First-principles data

PET-MAD-S 1.6 (machine-learned potential) gives SbNbCl₈ (space group C2/m) (remark: doubtful: it includes the strain energy of another functional's geometry) a formation energy of -1.10 eV/atom. PBEsol gives ordered Sn₀.₃₇₅Ge₀.₃₇₅Si₀.₂₅ (space group P3m1) (remark: doubtful) a density of states within about 0.2 eV of the Fermi level of 0.066 states/eV per atom. PBEsol gives ordered K₁.₅Na₀.₅SO₄ (space group P3̄m1) (-1.2% biaxial strain in the (10-10) plane) a theoretical smallest direct gap of 5.659 eV. PW91 gives LaFe3Si2 (space group P6/mmm) (no spin) (remark: doubtful) a density of states within about 0.4 eV of the Fermi level of 1.437 states/eV per atom. PBEsol gives LiAg₃ (space group P6₃/mmc) (+2% biaxial strain in the (0001) plane) a volume of 16.4 Å³/atom. r2SCAN gives NiZn2O3 (space group Cm) (remark: not the ground state) a net magnetic moment of 0.00 μB/atom. GW (G0W0 from PBE) predicts that ordered Sc₀.₂₅In₀.₂₅Al₀.₅N (space group P3m1) (-2.25% biaxial strain in the (11-20) plane) has a theoretical smallest direct gap of 2.700 eV. PET-OMat-S (machine-learned potential) predicts that ordered Ta₀.₅Nb₀.₅Mo (space group Pmmm) has a bulk modulus of 216 GPa. PBE predicts that ordered TiSe₁.₅Te₀.₅ (space group P3̄m1) (on the lattice of Hf2Se3Te) (remark: doubtful) has a density of states within about 0.4 eV of the Fermi level of 0.406 states/eV per atom. PBE predicts that ZrCrCu₆ (space group Pmm2) has a spin polarisation near the Fermi level of 6.52 %. r2SCAN predicts that sphalerite zinc telluride has a theoretical smallest direct gap of 1.793 eV. As measured, it has a band gap of 2.25 eV (cubic, 300 K). CHGNet 0.3.0+D3(BJ) (machine-learned potential) predicts that ordered W₀.₅Mo₀.₅Se₂ (space group P6̄m2) (remark: without LO-TO splitting) has a highest zone-center phonon frequency of 318 cm-1. SevenNet-0 (machine-learned potential) predicts that Na₂PrTe₂F (space group Cmmm) has a formation energy of -1.68 eV/atom. RPBE predicts that NiCuSn₂ (space group Pmma) has a density of states within about 0.2 eV of the Fermi level of 0.475 states/eV per atom. PBE predicts that quartz-type gallium(III) phosphate (+1.2% biaxial strain in the (0001) plane) has a theoretical smallest direct gap of 4.979 eV. Measurements on unstrained GaPO4 (P3121) find a band gap of 7.1 eV. r²SCAN+SOC predicts that ordered In₀.₈Ga₀.₂Bi (space group R3m) (+2.25% biaxial strain in the (0001) plane, other dimensions held) (remark: doubtful) has a density of states within about 0.2 eV of the Fermi level of 0.141 states/eV per atom. PET-MAD-S 1.6 (machine-learned potential) gives In3NAsSb (space group P3m1) (remark: without LO-TO splitting) a highest zone-center phonon frequency of 522 cm-1. r2SCAN gives YSc₄N₅ (space group C2/m) (remark: doubtful) a mean electron effective mass of 0.23 m_e. optB88-vdW predicts that CuAu-type LiBi (remark: doubtful) has a density of states within about 0.2 eV of the Fermi level of 0.347 states/eV per atom. PBE+D3(BJ) gives HfMoS₄ (space group P6̄m2) (remark: doubtful) a density of states within about 0.2 eV of the Fermi level of 0.141 states/eV per atom. LDA gives ZnGa₂As₂ (space group Cmmm) a theoretical band gap of 0.00 eV. PBEsol predicts that VSnS₄ (space group Cmmm) (at 2 GPa) has a density of states within about 0.2 eV of the Fermi level of 0.383 states/eV per atom, a spin polarisation near the Fermi level of 63.57 % and a largest spin moment on one atom of 1.062 μB. r2SCAN gives Ga4Al2PAs5 (space group Cm) (+3% biaxial strain in the (100) plane, other dimensions held) a mean electron effective mass of 0.08 m_e. revPBE gives K₅SCl₃ (space group P6̄2m) a mean electron effective mass of 0.55 m_e. PBE gives YGaN₂ (space group P3m1) (on the lattice of InGaN2) a bulk modulus of 165 GPa. revTPSS predicts that C15 TaV2 (space group Fd-3m) has a density of states at the Fermi level of 1.893 states/eV per atom. MACE-MPA-0 (machine-learned potential) gives BaSrHfTaO₆ (space group F4̄3m) a shear modulus (Hill average) of 75.16 GPa, a Young's modulus (Hill average) of 194.1 GPa, an elastic constant C11 of 290.3 GPa, an elastic constant C12 of 87.02 GPa, an elastic constant C44 of 61.32 GPa and a Poisson's ratio (Hill average) of 0.291. rev-vdW-DF2 predicts that MoTiSe3Te (space group P21/m) (-1% uniaxial strain along [100]) has a volume of 22.2 Å³/atom. PBE predicts that Ni₂PCl (space group P4̄m2) (+1.6% biaxial strain in the (110) plane) has an energy relative to the unstrained cell of 2.408 meV/atom and a mean in-plane stress, positive in tension of 1.523 GPa. PBE+U gives CaCo₃Ti₄O₁₂ (space group Im3̄) a formation energy of -2.83 eV/atom. LDA gives face-centered cubic platinum a density of states within about 0.2 eV of the Fermi level of 1.870 states/eV per atom and a mean Fermi velocity of 4.154 10⁵ m/s. MACE-MPA-0 (machine-learned potential) predicts that cubic BaZrO3 (space group Pm-3m) has a volume of 15.4 Å³/atom. Experimentally, it has a volume of 14.73 Å³/atom (diffraction).